First-principles data

CaMg5N4 [P-3m1, no. 164] by the RPA on the volume (on PBEsol's orbitals) -> equilibrium volume V_0 within the random phase approximation (RPA) 12.33 Å³ per atom
3C-gallium phosphide by the RPA on the volume (on PBEsol's orbitals) -> equilibrium volume V_0 within the random phase approximation (RPA) 20.14 Å³ per atom [experimental value: volume 20.24 Å³/atom (diffraction)]
Cs2KScBr6 [Fm-3m] by the RPA on the volume (on PBEsol's orbitals) -> equilibrium volume V_0 within the random phase approximation (RPA) 36.89 Å³ per atom
Li8PtO6 [R-3, no. 148] by the RPA on the volume (on PBEsol's orbitals) -> equilibrium volume V_0 within the random phase approximation (RPA) 8.47 Å³ per atom